DFT results

rock-salt TiN in Fm-3m; PBEsol; volume: 9.3 Å³/atom [experiment: volume = 9.51 Å³/atom (diffraction)]
Fe2CoPd2Ni in Amm2, +1.5% uniaxial strain along [010]; PBE; lattice constant a: 3.742 Å; lattice constant b: 3.753 Å; lattice constant c: 11.02 Å; density: 9.486 g/cm³; mean distance to the nearest neighbour: 2.575 Å; shortest distance from Fe to its first shell of neighbours: 2.553 Å